Calculated properties

Au6AsPO8 (P23); rSCAN (remark: doubtful); density of states within about 0.4 eV of the Fermi level 0.228 states/eV per atom
YFe3 (R-3m), -2.4% biaxial strain in the (0001) plane; r²SCAN; density of states within about 0.4 eV of the Fermi level 0.772 states/eV per atom; spin polarisation near the Fermi level -58.48 %; largest spin moment on one atom 2.605 μB; energy relative to the unstrained cell 13.28 meV/atom; mean in-plane stress, positive in tension -5.032 GPa [experiment: unstrained YFe3 (R-3m): ordered moment = 1.77 μB (polycrystal, for Fe, 2 K, mean over Fe sites)]
W₂C (Pbcn, #60), -2.4% biaxial strain parallel to (001), zero out-of-plane strain; rev-vdW-DF2; density of states within about 0.4 eV of the Fermi level 0.458 states/eV per atom
Nb₂Mo₄Co₇ (R3m, #160); r²SCAN; density of states within about 0.4 eV of the Fermi level 1.011 states/eV per atom; spin polarisation near the Fermi level -20.23 %; largest spin moment on one atom 1.914 μB
TaNbSe₅ (Cmcm, #63); r²SCAN; density of states within about 0.4 eV of the Fermi level 0.488 states/eV per atom
Co₃V₄Sn₄ (P3m1, #156), fixed Co₃Ni₄Sn₄ cell; revTPSS (remark: doubtful); density of states within about 0.4 eV of the Fermi level 0.951 states/eV per atom; spin polarisation near the Fermi level -19.13 %; largest spin moment on one atom 1.165 μB
In3N2P (P3m1); LAK; density of states within about 0.4 eV of the Fermi level 0.058 states/eV per atom
IrNi₇Si₈ (Cm, #8), (001) in-plane biaxial strain of +3%; GGA-PBE; density of states within about 0.4 eV of the Fermi level 0.275 states/eV per atom
YSc₂N₃ (P3̄m1, #164), (0001) in-plane biaxial strain of -0.5%; LDA (VWN); density of states within about 0.4 eV of the Fermi level 0.044 states/eV per atom
K₃NaCu₄Mo₄N₈ (I4̄m2, #119); GGA-PBE; density of states within about 0.4 eV of the Fermi level 0.565 states/eV per atom
Ni₅Ge₃ (C2/c, #15); GGA-PBEsol; density of states within about 0.4 eV of the Fermi level 0.527 states/eV per atom
ZrNbP (Pnma, #62); GGA-PBE; density of states within about 0.4 eV of the Fermi level 0.428 states/eV per atom
Pd3Bi2Se2 (C2/m), +2% biaxial strain in the (100) plane, other dimensions held; GGA-PBE; density of states within about 0.4 eV of the Fermi level 0.348 states/eV per atom; energy relative to the unstrained cell 5.087 meV/atom; mean in-plane stress, positive in tension 2.004 GPa
MnFe₂Ni₉ (Cmmm, #65), (001) in-plane biaxial strain of +1.6%; BLYP; density of states within about 0.4 eV of the Fermi level 0.770 states/eV per atom; spin polarisation near the Fermi level -41.02 %; largest spin moment on one atom 3.162 μB
W₂TiVO₈ (Pmmm, #47), (001) in-plane biaxial strain of +1.5%; GGA-PBE (remark: doubtful); density of states within about 0.4 eV of the Fermi level 0.646 states/eV per atom; energy relative to the unstrained cell 8.735 meV/atom; mean in-plane stress, positive in tension 8.455 GPa
Co₂Ni₃Si₁₀ (I4/mmm, #139); r²SCAN; density of states within about 0.4 eV of the Fermi level 0.174 states/eV per atom
VO₂ (I4/m, #87); PBE+D2; density of states within about 0.4 eV of the Fermi level 0.491 states/eV per atom; spin polarisation near the Fermi level 93.40 %; largest spin moment on one atom 0.803 μB
Cs₂K₂NCl (Pm, #6), fixed Cs₂Rb₂NCl cell; PBE+D3(BJ); density of states within about 0.4 eV of the Fermi level 0.286 states/eV per atom
Ba₂SrPb₃O₉ (Cmmm, #65); GGA-PBE (remark: doubtful); density of states within about 0.4 eV of the Fermi level 0.086 states/eV per atom
CuPb₄Se₄S₄ (R3m, #160), (0001) in-plane biaxial strain of +2.4%; DFT-LDA; density of states within about 0.4 eV of the Fermi level 0.621 states/eV per atom
Ga₃N₂As (P3m1, #156); GGA-PBE; density of states within about 0.4 eV of the Fermi level 0.115 states/eV per atom
Ga₂SbI (P3m1, #156); rVV10 (remark: doubtful); density of states within about 0.4 eV of the Fermi level 0.281 states/eV per atom
Hf3WO8 (Pmmm), +3% biaxial strain in the (001) plane; r²SCAN (remark: doubtful: the average over energy may be far from the value at the Fermi level itself, and can even change the other way); density of states within about 0.4 eV of the Fermi level 0.419 states/eV per atom
TiPtS4 (C2/m), at 3 GPa; PBE+D3(BJ); density of states within about 0.4 eV of the Fermi level 0.441 states/eV per atom
TiTa₃Co₈ (P4̄m2, #115); r²SCAN; density of states within about 0.4 eV of the Fermi level 1.076 states/eV per atom; spin polarisation near the Fermi level 1.89 %; largest spin moment on one atom 1.380 μB
CuInSnO₄ (Pmc2₁, #26), at a pressure of 5 GPa; TPSS; density of states within about 0.4 eV of the Fermi level 0.188 states/eV per atom
bcc Li; WC; density of states within about 0.4 eV of the Fermi level 0.470 states/eV per atom
ordered Pd₂Ge₀.₇₅Si₀.₂₅ (Pmm2, #25), at a pressure of 4 GPa; LAK; density of states within about 0.4 eV of the Fermi level 0.397 states/eV per atom
W₃TaSi₈ (P2/m, #10); r²SCAN; density of states within about 0.4 eV of the Fermi level 0.214 states/eV per atom
NbTi₃O₈ (P2/m, #10), (010) in-plane biaxial strain of -1%; r²SCAN (remark: doubtful); density of states within about 0.4 eV of the Fermi level 0.331 states/eV per atom
Hf4Co7Ge6 (Im-3m), +3% shear strain between [110] and [001]; GGA-PBEsol; density of states within about 0.4 eV of the Fermi level 0.446 states/eV per atom; energy relative to the unstrained cell 5.054 meV/atom; shear stress 3.949 GPa
TaW3S8 (Pmm2), -1% biaxial strain in the (010) plane; rev-vdW-DF2; density of states within about 0.4 eV of the Fermi level 0.271 states/eV per atom; energy relative to the unstrained cell 3.534 meV/atom; mean in-plane stress, positive in tension -2.969 GPa